Simulation summary

Q: What does optB88-vdW give for cubic BaTiO3 (Pm-3m)?
A: The average volume per atom is 13 Å3/atom.
As measured, it has a volume of 12.86 Å³/atom (diffraction).